Simulation summary

Formula; Space group; System; Theory; Volume [Å³/atom]; lab value
SbTe3; P4/mmm; -; N12; 31; -
In2BNP2; Cm; -; MACE-MPA-0 (machine-learned potential); 17; -
Ca2AgSi; Fm-3m; -; HSE; 24; -
SnGe2Si5; Pmm2; -3.6% biaxial strain parallel to (100); r²SCAN; 21; -
HgO (mercury oxide); R3m; -; r²SCAN; 17; HgO (Imm2): volume 16.13 Å³/atom (diffraction)
PbZnCd2Se2Te2; Cm; -; HSE; 31; -
Mg4STe3; R3m; -; GGA-PBEsol; 30; -
Ti3Mn; Immm; at a pressure of 4.5 GPa; GGA-PBEsol; 14; -
InGa5Te4; Cm; -; GGA-PBEsol; 25; -
SrLu2S2H4; I4/mmm; +1% uniaxial strain parallel to [100]; CHGNet 0.3.0 (machine-learned potential); 15; -
zinc-blende boron arsenide; -; -; GGA-PBEsol; 14; volume 13.63 Å³/atom (diffraction)
ScGa2Al2N5; R3m; -1% biaxial strain in the (0001) plane; PET-OMat-S (machine-learned potential); 12; -
MgCu2GeTe4; I-42m; -; r²SCAN; 28; -
Pb3Sn2S3Se2; R3m; at a pressure of 0.5 GPa; GGA-PBEsol; 26; -
CsRbLi4BiSb; Pmm2; -; PBEsol+D3; 30; -
Ca3Sn2PbTe6; C2/m; -; HSE; 33; -
Y6SnGeC2; Fm-3m; -; GAM; 23; -
Ba2YAgO4; P4/mmm; -; MACE-MPA-0+D3(BJ) (machine-learned potential); 20; -
BaLa2HfO6; R3; -; MACE-MPA-0 (machine-learned potential); 17; -
AuGaSe2; P42/m; -; r2SCAN+D3(BJ)+SOC; 29; -
NbRuPdCu; Pmmm; -; MACE-MPA-0 (machine-learned potential); 14; -
TiPtAg; I4mm; -; PET-OMat-S (machine-learned potential); 16; -
BaBS3; P1; -; r²SCAN; 26; -
ScInN2; P3m1; at a pressure of 12 GPa; LAK; 14; -
MgHgZnCdTe4; Cm; -; PET-OMat-S (machine-learned potential); 34; -
TiRh2Si; Fmmm; -; r²SCAN; 14; -
Au2As; Fm-3m; -; GGA-PBEsol; 20; -
CsLiCdSe2; I-4m2; -; GGA-PBEsol; 27; -
TaRuFe4; F-43m; -; TM; 12; -
Cu4Cd2SiGeS8; Pm; -; HISS; 20; -
Zr2InN MAX phase; -; +0.75% biaxial strain parallel to (0001); GGA-PBEsol; 17; -
Ba4Ge3O10; I4/mmm; -1.5% uniaxial strain along [110]; PET-MAD-S 1.6+D3(BJ) (machine-learned potential); 13; -